Calculations on cubic Laves phase LaAl2 with PBEsol yield a νH of 0.226, a longitudinal wave speed cL in a polycrystal of 5.259 km/s, a vt (polycrystal) of 3.129 km/s and a θD from the mean sound velocity of 369.0 K. Experiment gives it a Debye temperature of 352 K (calorimetric, low-temperature heat capacity).

With PBEsol, we obtain for cubic Ni1 Sb1 Y1 (F-43m, No. 216) a νH of 0.245, a longitudinal wave speed cL in a polycrystal of 5.037 km/s, a vt (polycrystal) of 2.926 km/s and a θD from the mean sound velocity of 352.9 K.

With PET-OMAD-S (machine-learned potential), we obtain for CsCl-type RuSi (Pm-3m) a νH of 0.302, a longitudinal wave speed cL in a polycrystal of 6.784 km/s, a vt (polycrystal) of 3.610 km/s and a θD from the mean sound velocity of 520.1 K.

Calculations on fcc Ag with PBEsol yield a νH of 0.364, a longitudinal wave speed cL in a polycrystal of 3.935 km/s, a vt (polycrystal) of 1.819 km/s and a θD from the mean sound velocity of 239.0 K. Measurements on it find a Poisson's ratio of 0.37 (fcc, 298 K), a longitudinal speed of sound of 3650 m/s (298 K), a transverse speed of sound of 1.61 km/s (isotropic) and a Debye temperature of 215 K (fcc).